{"compound": "Ni2As2O7", "space_group": "P-3", "method": "HSE06", "calculated E_gap [eV]": 2.66}
{"compound": "Tm2TiO5", "space_group": "C2/c, No. 15", "method": "HSE06", "remark": "4f levels left out", "calculated E_gap [eV]": 6.05}
{"compound": "LaF3", "space_group": "Pnma", "experiment": "LaF3 (P-3c1): optical gap 10.1 eV (295 K, synchrotron VUV absorption edge)", "method": "HSE06", "calculated E_gap [eV]": 9.74}
{"compound": "Hg2GaBi", "space_group": "I-42d", "method": "r2SCAN+rVV10", "calculated E_gap [eV]": 0.00}
{"compound": "Sr4OsN4", "space_group": "P-1, No. 2", "method": "r2SCAN", "calculated E_gap [eV]": 0.00}
{"compound": "Sr2Ru2O7", "space_group": "Cmc2_1, No. 36", "method": "HSE06", "calculated E_gap [eV]": 1.94}
{"compound": "AlPaS4", "space_group": "I4_1/amd, No. 141", "method": "HSE06", "calculated E_gap [eV]": 1.96}
{"compound": "NbMo2Te5I", "space_group": "Pmmn, No. 59", "method": "r2SCAN", "calculated E_gap [eV]": 0.94}
{"compound": "CsNO2 (cesium nitrite)", "space_group": "P4_2/ncm, No. 138", "method": "r2SCAN", "calculated E_gap [eV]": 2.72}
{"compound": "Ag2BiCuAl4O12", "space_group": "P-1", "method": "HSE06", "calculated E_gap [eV]": 1.85}
{"compound": "Li2SiB12C", "space_group": "Ima2, No. 46", "method": "HSE06", "calculated E_gap [eV]": 2.91}
{"compound": "Al7C3N3", "space_group": "P63mc", "method": "HSE06", "calculated E_gap [eV]": 1.24}
{"compound": "LiSc2(SH)S3", "space_group": "Pm, No. 6", "method": "HSE06", "calculated E_gap [eV]": 2.58}
{"compound": "Ga2Al8As5P5", "space_group": "P1, No. 1", "method": "HSE06", "calculated E_gap [eV]": 2.37}
{"compound": "Cu3AsS4", "space_group": "P-43m, No. 215", "experiment": "Cu3AsS4 (Pmn21): band gap 1.28 eV (powder, diffuse reflectance absorption edge)", "method": "HSE06", "calculated E_gap [eV]": 0.00}
{"compound": "Be2SeS", "space_group": "Pmn2_1, No. 31", "method": "HSE06", "calculated E_gap [eV]": 4.04}
{"compound": "Ba4MnCu4Ga", "space_group": "P2/m, No. 10", "method": "r2SCAN+rVV10", "calculated E_gap [eV]": 0.00}
{"compound": "BiNi2GaO6", "space_group": "R3, No. 146", "method": "HSE06", "calculated E_gap [eV]": 2.22}
{"compound": "MgAl2O4 (magnesium aluminate)", "space_group": "R3m, No. 160", "method": "r2SCAN", "calculated E_gap [eV]": 4.27}
{"compound": "ZnV2Si21O48", "space_group": "C2", "method": "HSE06", "calculated E_gap [eV]": 3.94}
{"compound": "LuZr2TaPbC3", "space_group": "P-6m2, No. 187", "method": "r2SCAN", "calculated E_gap [eV]": 0.00}
{"compound": "MoOsBe", "space_group": "Ima2", "method": "r2SCAN", "calculated E_gap [eV]": 0.00}
{"compound": "Gd2Ti2O5Se2", "space_group": "I4/mmm, No. 139", "method": "r2SCAN", "calculated E_gap [eV]": 0.55}
{"compound": "NaOH·H2O", "space_group": "P21/c", "method": "HSE06", "calculated E_gap [eV]": 6.25}